Simulation summary

Formula; Space group; System; Theory; Remark; Result; experiment
In2GaAl3Sb6; No. 115; -; DFT (r2SCAN); -; "a-axis length 4.450 Å; c-axis length 18.88 Å"; -
FrNaLiP; Pmn21; -; hybrid DFT (HSE06); -; volume per atom 29 Å³ per atom; -
La6CN2O3; No. 12; -; DFT (r2SCAN); -; formation enthalpy -2.2 eV atom⁻¹; -
Fe2Co2PtNi; No. 164; (10-10) facet, 14.0 Å slab; DFT (r2SCAN); -; magnetic moment 1.8 μB/atom; -
Hf4Zn2In5; P2/m; -; hybrid DFT (HSE06); -; computed bandgap energy 0.0 eV; -
CrB-type NdPt; -; -; PBEsol+U; -; "density of states within about 0.2 eV of the Fermi energy 0.698 states/eV per atom; Fermi velocity averaged over the Fermi surface 5.193 10⁵ m/s; spin polarisation in the vicinity of the Fermi level 11.41 %; maximum local spin moment 2.899 Bohr magnetons"; ordered moment = 2.34 μB (polycrystal, for Nd, 4.2 K, neutron diffraction)
Ba2MnPt3Sn4; No. 115; neutral missing Sn atom (site 1 of 3), supercell of 30 atoms; DFT (PBEsol); -; "density of states within about 0.4 eV of the Fermi energy 0.618 states/eV per atom; spin polarisation in the vicinity of the Fermi level -2.49 %; total magnetization of the cell 10.41 Bohr magnetons; maximum local spin moment 3.633 Bohr magnetons"; -
ilmenite NiTiO3; No. 148; Pb-on-Ni substitution, substitution level 1/8; hybrid DFT (HSE06); not the ground state; "computed largest spacing between adjacent energy levels near the Fermi level 2.908 eV; computed energy gap between occupied and unoccupied states 2.908 eV; total magnetization of the cell 14 Bohr magnetons; maximum local spin moment 1.750 Bohr magnetons"; -
Ba5V5O14; No. 164; -; DFT (LDA); doubtful: it includes the strain energy of another functional's geometry; formation enthalpy -3.0 eV atom⁻¹; -
Ge2SeTe; No. 26; 2D sheet, 1-layer-thick film; hybrid DFT (HSE06); -; ionization energy 4.5 eV; -
BiF2Cl; -; (001) film, about 14 Å thick (on the ordered crystal's own axes), with Br for the outermost F; DFT (PBEsol); -; "average distance from each atom to its closest neighbor 2.551 Å; out-of-plane distance between the outermost atoms 14.95 Å; nearest-neighbor distance between a substituted site and the rest of the film 2.867 Å"; -
α-LiBi; -; Ge-on-Bi substitution, substitution level 1/16; PET-OMat-S (machine-learned potential); -; substitutional energy 0.4 eV; -
SrCa2Pd2; No. 127; (100) facet, 11.8 Å slab; r2SCAN+SOC; -; surface formation energy 0.7 J/m²; -
SnTeS4; No. 12; 2D sheet, 3L; SG4; -; ionization energy 5.7 eV; -
HgZn4STe4; F222; -; DFT (LDA); -; volume per atom 26 Å³ per atom; -
Pb2Ta15O32; No. 148; -; DFT (r2SCAN); -; "density ρ 9.674 g/cm^3; average distance from each atom to its closest neighbor 1.987 Å; a-axis length 7.802 Å; average distance from Pb to its 12 nearest neighbors 3.067 Å"; -
PtS2; -; neutral missing S atom in a sheet, supercell of 36 atoms; DFT (r2SCAN); -; "computed largest spacing between adjacent energy levels near the Fermi level 1.030 eV; computed energy gap between occupied and unoccupied states 1.030 eV"; -
CaFe2Al3; No. 63; neutral missing Fe atom, 24-atom supercell, elemental reference states; DFT (r2SCAN); -; formation energy 1.5 eV; -
BaCaAs2; No. 187; Ge-on-As substitution, substitution level 1/16; DFT (r2SCAN); -; substitutional energy 1.7 eV; -
Ta4Cr; No. 87; (100) facet, 10.8 Å slab; SCAN+rVV10; -; computed bandgap energy 0.0 eV; -
Au6Ag2Ge; No. 65; (010) facet, 21.1 Å slab; r2SCAN+SOC; -; computed bandgap energy 0.0 eV; -
CaCuAs; P-6m2; (11-20) surface, 6.1 Å film; DFT (LDA); -; density of states within about 0.2 eV of the Fermi energy 0.163 states/eV per atom; -
SrCa3Zn2; P4/mmm; (101) surface, 14.3 Å film; r2SCAN-L; doubtful; density of states within about 0.2 eV of the Fermi energy 1.028 states/eV per atom; -
Co2MoSi3; No. 160; (11-20) facet, 5.7 Å slab; hybrid DFT (HSE06); -; computed minimum direct band gap 0.276 eV; -